Crystal & Symmetry & System & Method & Remark & Result & lab value \\
\hline
Fe2CoNi & R-3m & - & SevenNet-0 (machine-learned potential) & - & formation energy per atom 0.0 eV per atom & - \\
Hf$_2$CN & R$\bar{3}$m, #166 & uniaxial [0001] strain of +3% & LDA & - & a 3.180 Å; c-axis lattice parameter 16.15 Å; ρ 13.49 g cm⁻³; mean distance to the closest neighbouring atom 2.270 Å; minimum first-shell distance around C 2.263 Å; longest C bond length in the first coordination shell 2.263 Å & - \\
In2AlSbAs2 & Imm2 & - & PET-OMat-S (machine-learned potential) & - & G$_{Hill}$ 26.22 GPa; E$_{Hill}$ 66.69 GPa; VRH Poisson's ratio 0.272; Vickers hardness predicted by an empirical model 3.959 GPa; polycrystalline longitudinal elastic wave velocity v$_l$ 4.117 km s⁻¹; transverse elastic wave velocity in the polycrystal 2.305 km s⁻¹ & - \\
CuIn$_2$SnO$_6$ & P$\bar{6}$m2, #187 & - & r²SCAN & - & V/N 13 Å^3/atom & - \\
In$_2$Ga$_2$Al$_3$As$_7$ & I$\bar{4}$m2, #119 & fixed In$_2$Ga$_2$Al$_3$P$_7$ cell & GGA-PBE & - & calculated band gap E$_g$ 1.4 eV & - \\
NiPS3 & C2/m & - & PBE+D3(BJ) & - & a 5.748 Å; lattice parameter b 9.960 Å; c-axis lattice parameter 6.446 Å; ρ 3.499 g cm⁻³; mean distance to the closest neighbouring atom 2.112 Å; β (conventional cell) 107.1 ° & a = 5.81 Å (on the paper's own axes) \\
Li2W2O7 & P-1 & +1% biaxial strain in the (001) plane & optB88-vdW & doubtful & hole effective mass m$_h$* harmonically averaged over directions 4.425 m₀ & - \\
Rb2NaSbCl6 & Fm-3m & - & rSCAN & - & m$_e$* 0.59 m₀ & - \\